Ge5Si3 in P3m1 was studied in DFT (PBE), where its lowest optical phonon at the zone centre (negative if imaginary) equals 51.08 cm⁻¹.

W₂MoO₉ in #65 was studied in DFT (PBE), where its hole mass (harmonic mean over directions) equals 1.861 m_e.

NaCl-type rubidium hydride (ε_biax = -0.75% in the (001) plane) was studied in HSE06@PBE, where its calculated band gap equals 3.81 eV. In the lab, unstrained RbH (Fm-3m) shows a band gap of 4.91 eV (powder, optical transmission).

Within DFT (PBEsol), 2H-SiC in P63mc (started as wurtzite) is found to have a calculated band gap of 2.12 eV. In experiments on SiC (P63mc), the band gap is 3.3 eV (2H, 298 K, indirect, approximate).

CoAgCu in P3m1 was studied in DFT (PBEsol) (remark: not the ground state), where its density of states within about 0.2 eV of the Fermi level equals 0.862 states/eV per atom, its mean Fermi velocity equals 3.693 10⁵ m/s, its spin polarisation near the Fermi level equals -64.05 % and its largest spin moment on one atom equals 1.677 μB.

In₂GaAlN₄ in #156 was studied in DFT-LDA, where its calculated band gap equals 0.53 eV.

In₃SbAs₂ in #156 was studied in PET-OMAD-S (machine-learned potential), where its volume equals 30.3 Å³/atom.

YLuO₃ in #11 was studied in DFT-LDA, where its calculated smallest direct gap equals 4.255 eV.

Within DFT (r2SCAN), LuRu3C in Pm-3m (+2.4% biaxial strain in the (110) plane) is found to have a volume of 14.3 Å³/atom.

Ba2BiTaO6 in Pmm2 was studied in DFT (r2SCAN), where its formation energy equals -2.64 eV/atom.

Within GFN1-xTB (tight binding), WS₃ (tungsten(VI) sulfide) in #129 (under an applied pressure of 1.5 GPa) (remark: doubtful: it relaxed to a cell whose proportions differ from the given one's by over 8%) is found to have a volume of 25.8 Å³/atom.

Ni2Si in P-62m (at 5 GPa) was studied in DFT (r2SCAN), where its density of states within about 0.2 eV of the Fermi level equals 0.356 states/eV per atom.

Within GLLB-SC, CdZnSeTe in #156 (cell parameters taken from MgZnSeTe) is found to have a calculated band gap of 1.64 eV.

Li₃PS₄ (lithium tetrathiophosphate) in #121 (uniaxially strained by +1% along [110]) was studied in HSE06@PBE, where its calculated smallest direct gap equals 4.028 eV.

Within DFT (PBE), Ni₆MoSi₆ in #191 (ε_biax = +1.2% in the (0001) plane) is found to have a strain normal to the (0001) plane of -0.606 %.

Within DFT (PBEsol), Hf8O13 in R-3 (-0.8% biaxial strain in the (10-10) plane) (remark: doubtful) is found to have a mean electron effective mass of 0.62 m_e.